Crystal	Symmetry	System	Theory	Theoretical bandgap energy [eV]	experimental value
IrSi	P2₁3	uniaxial [001] strain of -0.5%	PBEsol	0.00	-
SeSn	-	2D sheet, isotropic in-plane strain of -1%	HSE06@PBE	1.21	-
GaNbO₄	P4̄m2	-	GW (G0W0@PBEsol)	3.69	-
NiW	P4/mmm	+1.6% (001) biaxial strain, out-of-plane dimension fixed	PBEsol	0.00	-
CuAl2-type NiZr₂	-	+0.8% isotropic strain within the (001) plane	PBE	0.00	unstrained NiZr2 (I4/mcm): band gap = 0 eV (a metal, no gap)
Al₃As₅GaIn	R3m	-0.75% isotropic strain within the (0001) plane	HSEsol	1.07	-
MgO₄Zn₃	Cm	under 7.5 GPa pressure	HSE06@PBE	3.28	MgO4Zn3 (alloy, P63mc): band gap = 3.83 eV (film, optical absorption)
B3 MgO	-	-	PBE0	5.79	MgO (rock-salt, Fm-3m): band gap = 7.8 eV (approximate)